DFT results

Task: estimate the HSE03+SOC result for ZrTiTe4 (P2/m) (-3% uniaxial strain along [001], other dimensions held) (remark: doubtful).
Answer: density of electronic states g(E) within roughly 0.2 eV on either side of the Fermi level 0.245 states/eV per atom

Task: estimate the r2SCAN+SOC result for monoclinic Rh$_{3}$PtGa$_{2}$ (P2/m, no. 10).
Answer: density of electronic states g(E) within roughly 0.2 eV on either side of the Fermi level 0.653 states/eV per atom

Task: estimate the DFT (LDA) result for rhombohedral CaAu$_{4}$P$_{2}$ (R$\bar{3}$m, no. 166).
Answer: density of electronic states g(E) within roughly 0.2 eV on either side of the Fermi level 0.203 states/eV per atom

Task: estimate the DFT (LDA) result for MgRh2Al (P4/mmm).
Answer: density of electronic states g(E) within roughly 0.2 eV on either side of the Fermi level 0.289 states/eV per atom and average band velocity magnitude at E$_{F}$ 7.481 10⁵ m/s

Task: estimate the DFT (r2SCAN) result for tetragonal Ge$_{3}$Sn (P$\bar{4}$m2, no. 115).
Answer: density of electronic states g(E) within roughly 0.2 eV on either side of the Fermi level 0.032 states/eV per atom

Experimentally, CrPt3 (Pm-3m) has an ordered moment of 2.88 μB (for Cr, polarized neutron diffraction).
Q: What does LAK give for L12 CrPt3 (Pm-3m)?
A: The density of electronic states g(E) within roughly 0.2 eV on either side of the Fermi level is 1.259 states/eV per atom, the average band velocity magnitude at E$_{F}$ is 3.267 10⁵ m/s, the spin polarisation in the vicinity of the Fermi level is 48.98 % and the largest atomic spin magnetic moment is 3.238 μ_B.

Q: What does AM05 give for orthorhombic Sn$_{3}$Ge$_{2}$ (Imm2, no. 44)?
A: The density of electronic states g(E) within roughly 0.2 eV on either side of the Fermi level is 0.100 states/eV per atom.

Task: estimate the DFT-PBEsol result for trigonal Nb$_{2}$TiSiC$_{4}$ (P3m1, no. 156).
Answer: density of electronic states g(E) within roughly 0.2 eV on either side of the Fermi level 0.420 states/eV per atom